Compound  Symmetry  Functional  Result  experiment
SrLaAsS  R3m  r2SCAN+rVV10  electrons per atom (filled shells, La 5d) 1.9; electrons per atom (filled shells, La 4f) 0.2; band centre from the valence band top (filled shells, La 4f) -1.02 eV; electrons per atom (filled shells, As 4s) 1.6; band centre from the valence band top (filled shells, As 4s) -8.89 eV; electrons per atom (filled shells, As 4p) 4.3  -
RbMgPuCl6  P-31c  r2SCAN+U  other spins edge below the valence band top 1.90 eV; other spins edge above the conduction band bottom 1.69 eV  -
NpV2O6  C2/m  DFT-HSE06  computed least direct gap 2.51 eV  -
InNb3O9  P21  DFT-r2SCAN  bulk over shear modulus 2.16; longitudinal sound speed 5.13 km/s; transverse sound speed 2.74 km/s; mean sound speed 3.06 km/s; Debye temperature 397 K; minimum lattice thermal conductivity 1.1 W/(m K)  -
K2PaBr2Cl4  I4/mmm  r2SCAN+rVV10 shifted to the HSE06 gap  onset of direct absorption at 1 per μm 4.46 eV; computed onset above band gap 1.13 eV; onset of direct absorption at 10 per μm 6.64 eV; direct absorption at 589 nm 0.00 per μm; efficiency of an ideal solar cell 0.5 μm thick by direct absorption 0.0 %  -
C18H10F12I2N2  P-1  r2SCAN+rVV10  electron mass (at 14° from [1−10]) 2.0 m_e; electron mass (at 16° from [110]) 9.8 m_e  -
BiCo2BP2O10  P21/m  r2SCAN+U  mean Bader basin volume (Bi) 19.3 Å³; mean Bader basin volume (Co) 9.6 Å³; mean Bader basin volume (B) 1.2 Å³; mean Bader basin volume (P) 2.7 Å³; mean Bader basin volume (O) 13.0 Å³  -
Pt8Zn2Al  C2/m  DFT-r2SCAN  computed band gap with spin-orbit coupling 0.00 eV  -
KHg2InS4  I222  r2SCAN+rVV10 shifted to the HSE06 gap  refractive index at long wavelengths 2.33; electronic permittivity 5.44; refractive index at 589 nm 2.48; birefringence at long wavelengths 0.402; birefringence at 589 nm 0.479; Abbe number 12  -
Pb2UCl8  C2/m  DFT-HSE06  computed least direct gap 3.21 eV  -
2H-molybdenum ditelluride  P63/mmc  r2SCAN+rVV10  shear modulus 29.6 GPa; Young's modulus 71.1 GPa; Poisson ratio 0.20; density 7.57 g/cm³; hydrostatic bulk modulus 33.3 GPa; universal anisotropy index 1.8  density = 7.7 g/cm³ (hexagonal, 298 K), bulk modulus = 39.4 GPa (by x-ray diffraction under pressure, on a powder)
TlBaCu2Cl6  C2/c  r2SCAN+U+rVV10  field gradient Vzz (Tl) 3.14 ×10²¹ V/m²; field gradient's asymmetry (Tl) 0.06; field gradient Vzz (Ba) 4.32 ×10²¹ V/m²; field gradient's asymmetry (Ba) 0.85; quadrupole coupling size (Ba) 24.7 MHz; highest NQR line (Ba) 13.7 MHz  -